Computed values

compound	space group	case	method	calculated energy gap [eV]	expt.
ordered Si0.5Sn0.5	R-3m, #166	-	HSE06@PBE	0.9	-
In2GaP3	I-4m2, #119	-2% equibiaxial strain in (001)	HSE06@PBE	1.6	-
ordered AlP0.25As0.75	Pmm2, #25	-	HSE06@PBE	2.0	-
HgCr2S4	Fd-3m	-3% uniaxial strain along [001]	GGA-PBEsol	0.0	unstrained HgCr2S4 (spinel, Fd-3m): optical gap = 1.4 eV (298 K)
HfMoN	P3m1, #156	lattice parameters set to HfMoC values	WC	0.0	-
RbCsPtI6	F-43m, #216	-	GGA-PBE	0.4	-
α-LiAlO2	R-3m	-	HSE06@PBE	8.0	-
InGaO3	R-3, #148	-	GGA-PBE	1.5	InGaO3 (β-Ga2O3 type, C2/m): band gap = 3.3 eV (approximate)
Pt2GaBi	Pmmn	-3% biaxial strain in the (001) plane	GGA-PBE	0.0	-
KLaSiS4	P2_1/m, #11	uniaxial [100] strain of -1%	HSE06@PBE	3.8	-
Mg2ZnO3	P3m1, #156	P3m1-type order, 33% pairs of dissimilar atoms	GGA-PBEsol	1.9	-
YInSc2Al2N6	C2, #5	uniaxial [010] strain of +1.6%	DFT-LDA	1.4	-
BeCd2HgSe4	Pmm2	-	HSE06@PBE	1.3	-
tetragonal YOF	-	-	rSCAN	5.5	YOF (R-3m): band gap = 7.2 eV (powder)
Sc3YAl2N6	Pmm2, #25	-	HSE06 hybrid DFT	1.5	-
ZnTe	P6_3mc, #186	uniaxial [0001] strain of -1%	r²SCANh	2.6	unstrained ZnTe (phase not stated): band gap = 2.26 eV (300 K, direct; zincblende and wurtzite not distinguished)